Simulation summary

compound	symmetry	case	method	remark	top optical phonon [cm-1]	measured
Sr2YAgS4	P2/m	on the lattice of Sr2YAgSe4	PBEsol	without LO-TO splitting	247	-
MgYCu2	Fm-3m	-	PET-MAD-S 1.6 (machine-learned potential)	without LO-TO splitting	225	-
Sc4PSe3	Pm-3m, No. 221	-1% (111) biaxial strain	HSE03	without LO-TO splitting	299	-
B4PAs2Sb	Pmm2, No. 25	-	GFN1-xTB (tight binding)	without LO-TO splitting	744	-
AlCl3 (aluminium chloride)	R-3, No. 148	at a pressure of 6 GPa	rVV10	without LO-TO splitting	445	-
YAsO4	I41/a	on the lattice of ScAsO4	LDA	without LO-TO splitting	909	unstrained YAsO4 (I41/amd): highest zone-centre phonon = 896 cm⁻¹ (Raman)
RhPd3Zn4	P4/mmm, No. 123	-	PBEsol	without LO-TO splitting	241	-
CdHgS2	I-42d	+1.5% biaxial strain in the (100) plane, other dimensions held	Stillinger-Weber (force field)	without LO-TO splitting	358	-
Au2WS4	I-42m, No. 121	with the lattice vectors of Ag2WS4	LDA	without LO-TO splitting	437	-
L12 Pt3In	-	-	r2SCAN	without LO-TO splitting	182	-
HfTa2NbC4	Pmmm, No. 47	-	PBEsol	without LO-TO splitting	661	-
Fe3MnB2	Fmm2, No. 42	-	SevenNet-l3i5 (machine-learned potential)	without LO-TO splitting	526	-